Simulation summary

* NaSr4B3N6 in Im-3m: r²SCAN (remark: without LO-TO splitting) top optical phonon 1714 cm⁻¹
* K1 Lu1 O2 in R-3m: r²SCAN (remark: without LO-TO splitting) top optical phonon 503 cm⁻¹
* B2 O6 U1 in C2/c: r2SCAN+rVV10 (remark: without LO-TO splitting) top optical phonon 1480 cm⁻¹
* O11 P4 Zn1 in P2_1/c: r²SCAN (remark: without LO-TO splitting) top optical phonon 1345 cm⁻¹
* B3 Na3 O9 Sm2 in Ima2: r²SCAN (remark: without LO-TO splitting) top optical phonon 1380 cm⁻¹
* brannerite-type MgV2O6: r2SCAN+rVV10 (remark: without LO-TO splitting) top optical phonon 948 cm⁻¹ [experiment: highest zone-centre phonon = 925 cm⁻¹ (powder, Raman)]
* F7 Lu2 Rb1 in Cccm: r²SCAN (remark: without LO-TO splitting) top optical phonon 568 cm⁻¹
* B1 Ba2 Cl1 N2 in R-3m: r2SCAN+rVV10 (remark: without LO-TO splitting) top optical phonon 1745 cm⁻¹
* Ca3 N1 P1 in R-3c: r2SCAN+rVV10 (remark: without LO-TO splitting) top optical phonon 473 cm⁻¹
* Cs1 Na1 O2 in P6_3/mmc: r²SCAN (remark: without LO-TO splitting) top optical phonon 817 cm⁻¹
* Ho2 O7 Sc1 Ta1 in Imma: r²SCAN (remark: without LO-TO splitting) top optical phonon 909 cm⁻¹
* ScZn3P3 in R3m: r²SCAN (remark: without LO-TO splitting) top optical phonon 374 cm⁻¹
* Ba2 Cu1 Li1 P2 in Pnma: r²SCAN (remark: without LO-TO splitting) top optical phonon 376 cm⁻¹
* CdC2O4 in P21/c: r2SCAN+rVV10 (remark: without LO-TO splitting) top optical phonon 1626 cm⁻¹
* Bi2Ge2S5 in P-3m1: r2SCAN+rVV10 (remark: without LO-TO splitting) top optical phonon 281 cm⁻¹
* Br1 Cl2 Ir1 in C2/m: r2SCAN+rVV10 (remark: without LO-TO splitting) top optical phonon 325 cm⁻¹